{"formula": "YScN2", "sg": "P4/mmm, No. 123", "xc": "DFT (r2SCAN)", "remark": "doubtful", "lowest optical phonon frequency at Γ (imaginary shown as negative) [cm⁻¹]": -121.1}
{"formula": "SnMoS4", "sg": "Cmmm, No. 65", "xc": "DFT (r2SCAN)", "V/N [Å³ per atom]": 21.2}
{"formula": "TiZr2HfO8", "sg": "I-4, No. 82", "case": "ε_[001] = +1%, uniaxial", "xc": "DFT (PBEsol)", "hole effective mass mh* harmonically averaged over directions [m₀]": 1.568, "E_strained − E_unstrained [meV per atom]": 0.824, "uniaxial normal stress (compression negative) [GPa]": 2.761}
{"formula": "Sc4Y3N7", "sg": "R-3m, No. 166", "case": "ordering with R-3m symmetry, 29% of pairs unlike", "xc": "SCAN", "remark": "doubtful: it includes the strain energy of another functional's geometry", "relative energy E_rel (reference: R3m ordering) [meV per atom]": -0.208}
{"formula": "boron antimonide", "case": "two-dimensional crystal", "xc": "HSE06@PBE", "calculated band-gap energy [eV]": 0.60}
{"formula": "HfZrO4", "sg": "P-4m2", "case": "+0.8% uniaxial strain along [110]", "xc": "DFT (PBE)", "mean transverse normal strain [%]": -0.157}
{"formula": "SnBaO2S", "sg": "P4/mmm, No. 123", "case": "at 2.5 GPa", "xc": "DFT (PBEsol)", "V/N [Å³ per atom]": 17.4}
{"formula": "tetradymite-type Sb2SeTe2", "case": "ε_[11-20] = +1.5%, uniaxial", "xc": "PBE+D3(BJ)", "mean transverse normal strain [%]": -0.498}
{"formula": "MoRb4S4", "sg": "P-43m, No. 215", "xc": "DFT (PBEsol)", "calculated band-gap energy [eV]": 0.23}
{"formula": "wurtzite GaAs", "sg": "P63mc", "case": "+2.4% biaxial strain in the (0001) plane", "xc": "DFT (PBE)", "remark": "without LO-TO splitting", "top zone-centre optical mode [cm⁻¹]": 232, "experimental value": "GaAs (P63mc): highest zone-centre phonon 267 cm⁻¹ (nanostructure, Raman scattering at room temperature)"}
{"formula": "Co2KRb2O4", "sg": "Fdd2, No. 43", "xc": "PBE+U", "formation energy from the elements [eV atom⁻¹]": -1.42}
{"formula": "Zr2Hf2CN3", "sg": "R3m, No. 160", "case": "ε_[0001] = +1%, uniaxial", "xc": "DFT (PBEsol)", "V/N [Å³ per atom]": 11.9}
{"formula": "Ga3In2As5", "sg": "R3m, No. 160", "xc": "DFT (LDA)", "V/N [Å³ per atom]": 24.6}
{"formula": "hexagonal gallium monosulfide", "case": "under biaxial strain of +4.5% in the (0001) plane", "xc": "PET-OMAD-S+D3(BJ) (machine-learned potential)", "V/N [Å³ per atom]": 21.6, "experimental value": "unstrained GaS (P63/mmc): volume 21.57 Å³/atom (diffraction)"}
{"formula": "WCS", "sg": "C2/m, No. 12", "case": "at 2.5 GPa", "xc": "DFT (r2SCAN)", "longest W–X distance (X = first-shell neighbor) [angstrom]": 2.184, "volumetric strain [%]": -1.044}
{"formula": "In4SbAs3", "sg": "Amm2, No. 38", "xc": "DFT (PBEsol)", "V/N [Å³ per atom]": 29.8}